{"formula": "InAlB2Sb4", "sg": "Pmm2", "xc": "r2SCAN", "ρ_calc [g/cm³]": 5.464, "mean nearest-neighbor separation [Å]": 2.454, "lattice constant a [Å]": 4.044, "b-axis length [Å]": 8.105, "unit-cell parameter c [Å]": 6.031, "average distance from the Sb site to the atoms in its nearest-neighbour shell [Å]": 2.431}
{"formula": "rhombohedral H6 I1 Na1", "sg": "R-3m", "xc": "PBEsol", "ρ_calc [g/cm³]": 1.739, "mean nearest-neighbor separation [Å]": 1.952, "average distance from the H site to the atoms in its nearest-neighbour shell [Å]": 1.902}
{"formula": "Sc4NbV3Si4", "sg": "I-42m", "xc": "r2SCAN", "ρ_calc [g/cm³]": 4.356, "mean nearest-neighbor separation [Å]": 2.632, "lattice constant a [Å]": 5.321, "unit-cell parameter c [Å]": 14.49, "average distance d_avg from Nb to the 8 nearest atoms [Å]": 2.646, "average distance d_avg from V to the 8 nearest atoms [Å]": 2.621}
{"formula": "MnCuPt8", "sg": "P4/m", "xc": "r2SCAN", "remark": "not the ground state", "ρ_calc [g/cm³]": 18.73, "mean nearest-neighbor separation [Å]": 2.722, "lattice constant a [Å]": 6.173, "unit-cell parameter c [Å]": 3.907, "average distance d_avg from Cu to the 12 nearest atoms [Å]": 2.755, "average distance d_avg from Mn to the 12 nearest atoms [Å]": 2.756}
{"formula": "trigonal Ba1 Cu2 Ge2 Lu1", "sg": "P-3m1", "xc": "r2SCAN", "ρ_calc [g/cm³]": 7.521, "mean nearest-neighbor separation [Å]": 2.722, "lattice constant a [Å]": 4.322, "unit-cell parameter c [Å]": 7.979, "⟨d⟩ from the Lu site to its 12 NNs [Å]": 2.904}
{"formula": "cubic In1 O6 Sr2 Ta1", "sg": "Fm-3m", "xc": "HSE06", "ρ_calc [g/cm³]": 6.916, "mean nearest-neighbor separation [Å]": 2.166, "lattice constant a [Å]": 8.166, "⟨d⟩ from the In site to its 6 NNs [Å]": 2.116, "experiment": "a = 8.212 Å (diffraction)"}
{"formula": "monoclinic Ag4 Cs1 K1 Rb2 Se4", "sg": "C2/m", "xc": "HSE06", "ρ_calc [g/cm³]": 4.932, "mean nearest-neighbor separation [Å]": 2.961, "lattice constant a [Å]": 21.70, "b-axis length [Å]": 4.570, "unit-cell parameter c [Å]": 7.939, "β (conventional cell) [°]": 111.2}
{"formula": "hexagonal Ga3 Pt2 Sr1", "sg": "P6/mmm", "xc": "PBEsol", "ρ_calc [g/cm³]": 10.31, "mean nearest-neighbor separation [Å]": 2.714, "lattice constant a [Å]": 5.565, "unit-cell parameter c [Å]": 4.124, "⟨d⟩ from the Ga site to its 8 NNs [Å]": 2.698}
{"formula": "tetragonal Ca2 Cu1 O4 Zn1", "sg": "P4/mmm", "xc": "r2SCAN", "ρ_calc [g/cm³]": 3.878, "mean nearest-neighbor separation [Å]": 1.958, "lattice constant a [Å]": 3.693, "unit-cell parameter c [Å]": 8.570, "⟨d⟩ from the Ca site to its 8 NNs [Å]": 2.604}
{"formula": "tetragonal Ba2 Lu2 O5", "sg": "P4/mmm", "xc": "r2SCAN", "ρ_calc [g/cm³]": 7.571, "mean nearest-neighbor separation [Å]": 2.302, "lattice constant a [Å]": 4.307, "unit-cell parameter c [Å]": 8.331, "⟨d⟩ from the Lu site to its 5 NNs [Å]": 2.154}
{"formula": "cubic F6 Pd1 Tl2", "sg": "Fm-3m", "case": "ε_[110] = -0.75%, uniaxial", "xc": "r2SCAN", "ρ_calc [g/cm³]": 6.711, "mean nearest-neighbor separation [Å]": 2.161, "smallest first-neighbour distance of fluorine [Å]": 1.918, "longest F bond length in the first coordination shell [Å]": 1.919, "average strain perpendicular to the loading direction [%]": 0.272}
{"formula": "CdRu2Al3", "sg": "P4/mmm", "xc": "r2SCAN", "ρ_calc [g/cm³]": 7.337, "mean nearest-neighbor separation [Å]": 2.600, "lattice constant a [Å]": 3.057, "unit-cell parameter c [Å]": 9.577, "⟨d⟩ from the Cd site to its 14 NNs [Å]": 3.034}
{"formula": "Ga2PN", "sg": "Cm", "xc": "r2SCAN", "ρ_calc [g/cm³]": 4.942, "mean nearest-neighbor separation [Å]": 2.077, "lattice constant a [Å]": 12.96, "b-axis length [Å]": 3.530, "unit-cell parameter c [Å]": 6.091, "β (conventional cell) [°]": 117.2}
{"formula": "tetragonal Cu2 Hf1 Ir1", "sg": "P4/mmm", "xc": "r2SCAN", "ρ_calc [g/cm³]": 14.25, "mean nearest-neighbor separation [Å]": 2.691, "lattice constant a [Å]": 3.806, "unit-cell parameter c [Å]": 4.003, "⟨d⟩ from the Cu site to its 12 NNs [Å]": 2.738}
{"formula": "TiMo2", "sg": "Cmmm", "xc": "r2SCAN", "ρ_calc [g/cm³]": 8.485, "mean nearest-neighbor separation [Å]": 2.705, "lattice constant a [Å]": 4.468, "b-axis length [Å]": 13.41, "unit-cell parameter c [Å]": 3.133, "average distance from the Mo site to the atoms in its nearest-neighbour shell [Å]": 2.786}
{"formula": "orthorhombic B5 N3 Sb2", "sg": "Imm2", "xc": "r2SCAN", "ρ_calc [g/cm³]": 5.068, "mean nearest-neighbor separation [Å]": 1.720, "lattice constant a [Å]": 2.766, "b-axis length [Å]": 21.36, "unit-cell parameter c [Å]": 3.766, "⟨d⟩ from the Sb site to its 4 NNs [Å]": 2.484}